Calculated properties

At the DFT-PBEsol level, ordered Hf0.5Zr0.5Mo2O8 (C2/m, monoclinic) (uniaxial strain ∥ [100]: +1%) (remark: doubtful) shows a directional harmonic mean hole mass ⟨1/m_h*⟩⁻¹ of 2.221 m0. According to WC, Ba3Sc2Bi4 (C2/m, monoclinic) (-0.75% equibiaxial strain in (100)) (remark: doubtful) has a directional harmonic mean hole mass ⟨1/m_h*⟩⁻¹ of 0.588 m0. According to DFT-r2SCAN, Ag3ClI2 (Imm2, orthorhombic) has a directional harmonic mean hole mass ⟨1/m_h*⟩⁻¹ of 0.599 m0. At the AK13 level, SnCdSeTe (P63mc) shows a directional harmonic mean hole mass ⟨1/m_h*⟩⁻¹ of 0.495 m0. At the DFT-PBEsol level, ZnInGaSe3Te (P1, triclinic) (uniaxial strain ∥ [100]: -1.2%) shows a directional harmonic mean hole mass ⟨1/m_h*⟩⁻¹ of 0.223 m0, an energy relative to the unstrained structure of 0.403 meV atom⁻¹ and a tension-positive uniaxial stress of -0.377 GPa. At the DFT-r2SCAN level, YScIn2N4 (I-4m2, tetragonal) (remark: doubtful) shows a directional harmonic mean hole mass ⟨1/m_h*⟩⁻¹ of 0.818 m0. At the DFT-PBEsol level, NaScTi2O6 (R3) (remark: doubtful) shows a directional harmonic mean hole mass ⟨1/m_h*⟩⁻¹ of 2.430 m0. According to GFN1-xTB (tight binding), 3R-molybdenum disulphide (R3m, rhombohedral) (remark: doubtful: it relaxed to a cell whose proportions differ from the given one's by over 8%) has a directional harmonic mean hole mass ⟨1/m_h*⟩⁻¹ of 0.992 m0. When MoS2 (2H, P63/mmc) is measured, the hole mass is 0.8 m_e (in the basal plane, 20 K, ARPES). At the DFT-PBEsol level, ScO2 (C2/m) shows a directional harmonic mean hole mass ⟨1/m_h*⟩⁻¹ of 1.993 m0. According to BLYP, PbAu2SiSe4 (I222, orthorhombic) (cell parameters taken from BaAu2SiSe4) has a directional harmonic mean hole mass ⟨1/m_h*⟩⁻¹ of 0.664 m0. According to DFT-r2SCAN, RuGe3O8 (Immm) has a directional harmonic mean hole mass ⟨1/m_h*⟩⁻¹ of 1.999 m0 and a maximum local spin moment of 1.480 μ_B. According to DFT-r2SCAN, YGeTaO6 (P312, trigonal) (remark: doubtful) has a directional harmonic mean hole mass ⟨1/m_h*⟩⁻¹ of 2.172 m0.